| compound | symmetry | case | theory | remark | result | experiment |
|---|---|---|---|---|---|---|
| Sn₄Se₃S₅ | #8 | - | PBE+D3 | doubtful | harmonic average of the effective mass of holes over crystal directions 1.090 m₀ | - |
| Ti2SiGe | C2/m | (010) surface, 5.4 Å film | DFT-r2SCAN | - | DOS near EF (about ±0.2 eV) 0.825 states/eV per atom | - |
| (100)-oriented Ga₅As₄Sb surface | #44 | 4.1 Å slab | DFT-PBEsol | - | ⟨dNN⟩ 2.435 Å; separation of the film's two opposite outermost atomic planes 3.129 Å; shortest nearest-neighbor distance 2.412 Å | - |
| (11-20)-oriented Cd₂MgTe₃ surface | #156 | 9.3 Å slab | PBE+D3(BJ) | - | ionization energy 5.5 eV | - |
| BiOBr | #62 | - | DFT-r2SCAN | - | conduction-band effective mass 0.59 m₀ | - |
| NiCo₃O₆ | #146 | - | SevenNet-l3i5 (machine-learned potential) | - | compression modulus 155 GPa | - |
| NiSi₂ | #166 | Sb at the Si position, 12.5% Sb doping, -2% biaxial strain in the (111) plane | DFT-PBE | - | cell length a 3.772 Å; lattice constant c 10.34 Å; average of the 10 shortest interatomic distances from the doping site 2.678 Å; change in cell volume per atom 7.730 % | - |
| Bi₂Cu₃ | #164 | two-dimensional crystal, layer count 3 | PBEsol+D3 | - | vacuum work function 4.2 eV | - |
| Sn₂CuAg₅ | #6 | Pb at the Sn position (site 1 of 2), doped with 25% lead | DFT-PBEsol | - | DOS near EF (about ±0.4 eV) 0.259 states/eV per atom | - |
| SrBaF₄ | #166 | - | PET-MAD-S 1.6 (machine-learned potential) | without LO-TO splitting | highest-frequency Γ mode without LO–TO splitting 305 cm⁻¹ | - |
| HfTiSi2 | P21/m | (010) surface, 5.6 Å film | DFT-PBEsol | - | vacuum work function 3.8 eV | - |
| (010)-oriented AlGaIn₂Sb₄ surface | #8 | 6.8 Å slab | DFT-PBE | - | surface formation energy 0.4 J/m² | - |
| Cd₃Se₂Te | #4 | P at the Se position (site 1 of 2), 1 out of 8 | LAK | doubtful: it includes the strain energy of another functional's geometry | substitution energy 2.3 eV | - |
| Bi₅Sb₃ | #160 | As at the Sb position, 1 out of 12 | DFT-r2SCAN | - | cell length a 8.901 Å; lattice constant c 12.16 Å; average of the 3 shortest interatomic distances from the doping site 2.822 Å; change in cell volume per atom -0.736 % | - |
| (110)-oriented LaSO surface | #64 | 8.0 Å slab | DFT-r2SCAN | - | electron affinity χ 1.6 eV | - |
| Ni₂CaP₂ | #139 | - | DFT-r2SCAN | - | DOS near EF (about ±0.2 eV) 0.410 states/eV per atom | - |
| Ga₂InN₃ | #36 | - | DFT-PBEsol | - | enthalpy of formation -0.4 eV per atom | - |
| (110)-oriented zinc-blende BP surface | #216 | 8.0 Å slab | DFT-PBE | - | electron affinity χ 5.1 eV | - |
| BiSbSe3 | R3m | sheet, 2 layers | PBE+D3(BJ) | - | ⟨dNN⟩ 2.862 Å; separation of the outermost nuclei along the surface normal 16.43 Å; average interlayer spacing 9.475 Å | - |
| In₂TeSe | #160 | two-dimensional crystal, layer count 2 | PBE+D3(BJ) | - | conduction-band effective mass 0.14 m₀ | - |
| Cd₄RbK₃Cl₁₂ | #229 | - | PBE+D3 | doubtful: it includes the strain energy of another functional's geometry | energy relative to the composition-weighted average of RbCdCl₃ and KCdCl₃ in their Pm-3m forms -0.049 meV atom⁻¹ | - |
| (001)-oriented NbWSi₄ surface | #141 | 8.0 Å slab | DFT-PBEsol | - | surface formation energy 2.4 J/m² | - |
| InGa3Sb4 | P-43m | - | DFT-PBEsol | doubtful | maximum phonon frequency at Γ (simulation cell) 199.5 cm⁻¹ | - |
| Ge₂BiSb₃Te₈ | #6 | two-dimensional crystal, 1L | HSE06@PBE | doubtful | electron affinity χ 4.6 eV | - |
| SnO | - | neutral O vacancy in a sheet, supercell size: 36 atoms, chemical potential limit: O-rich | SevenNet-l3i5 (machine-learned potential) | - | defect formation enthalpy ΔHf 3.9 eV | - |
| (010)-oriented Ge₂BiSbTe₅ surface | #8 | 12.1 Å slab | DFT-PBE | - | computed direct gap Eg,dir 0.516 eV | - |
| TlAlPAs | R3m | Ti substituting for Tl (next to 1 As and 3 P), 1 in 8 | MACE-MPA-0 (machine-learned potential) | - | substitution energy -1.5 eV | - |
| SnNa₄S₄ | #114 | - | DFT-PBE | - | cell length a 7.940 Å; lattice constant c 6.996 Å; D_calc 2.552 g/cm^3; ⟨dNN⟩ 2.601 Å; shortest nearest-neighbor distance 2.429 Å | a = 7.842 Å (single crystal, 296 K, single-crystal X-ray diffraction), density 2.637 g/cm³ (tetragonal, calculated from X-ray cell) |
| Hf2CH | R-3m | O substituting for C, 1 in 7 | rSCAN | doubtful: it includes the strain energy of another functional's geometry | substitution energy -2.8 eV | - |
| marcasite-type FeSe2 | Pnnm | I substituting for Se, 1 in 16 | DFT-PBEsol | - | cell length a 4.787 Å; lattice parameter b 5.730 Å; lattice constant c 3.569 Å; average of the 4 shortest interatomic distances from the doping site 2.520 Å; change in cell volume per atom 2.846 % | - |
| MgCdSSe | #156 | In at the Cd position, 1 out of 9 | rSCAN | doubtful: the moment doesn't fit the electron count, so bands are partly filled on this k-mesh | net spin magnetic moment per cell 0.750 Bohr magnetons; largest on-site spin moment 0.199 Bohr magnetons | - |
| KLiTe | P4/nmm | Co substituting for Li, under +1.5% of biaxial strain in the (001) plane, 25% Co | WC | - | net spin magnetic moment per cell 2 Bohr magnetons; largest on-site spin moment 1.824 Bohr magnetons | - |